First-principles data

PBE gives a neutral Ga vacancy in GaAl5As6 (P3m1) (48-atom cell, from the pure elements) (remark: doubtful) an E_form of 3.35 eV.
PBE predicts that the (0001) surface of rhombohedral Sb (R-3m) (18.4 Å film) has an electronic density of states near the Fermi level (within about 0.2 eV) of 0.113 states/eV per atom.
r2SCAN predicts that a neutral Ti-site vacancy (V_Ti) (site 1 of 5) in triclinic Ti5La4Te3O24 (P1, no. 1) (36-atom cell) has a net spin magnetization integrated over the cell of 2 μ_B and a largest local magnetic moment (spin contribution) of 0.722 μ_B.
PET-OMAD-S (machine-learned potential) predicts that tetragonal ordered Sn0.25Si0.75 (P-4m2, no. 115) has a mixing enthalpy (reference states: Si and Sn, both in space group Fd-3m) of 110.3 meV per atom.
SCAN gives a neutral Co-on-Si antisite (Co_Si) (next to 4 Ni) in orthorhombic Ni3CoSi8 (Pmmm, no. 47) (24-atom cell) an electronic density of states near the Fermi level (within about 0.4 eV) of 0.365 states/eV per atom.
When W2C (Pbcn) is measured, a = 4.719, b = 6.017, c = 5.181 Å (single crystal, single-crystal X-ray diffraction, on the paper's own axes). When W2C (hexagonal) is measured, the density is 17.34 g/cm³ (theoretical). PBEsol predicts that ζ-Fe2N-type tungsten semicarbide has a unit cell dimension a of 4.709 Å, a b of 6.048 Å, a c-axis lattice parameter of 5.183 Å, a density of 17.09 g cm⁻³, a mean nearest-neighbour distance of 2.096 Å and a minimum atomic pair distance r_min of 2.096 Å.
optB88-vdW predicts that orthorhombic AgPd2Ti (Pmmn, no. 59) has an electronic density of states near the Fermi level (within about 0.2 eV) of 0.620 states/eV per atom.
PBE predicts that hexagonal Nb2CN (P-6m2, no. 187) has an electronic density of states near the Fermi level (within about 0.2 eV) of 0.508 states/eV per atom and an avg. Fermi velocity vF of 3.645 10⁵ m/s.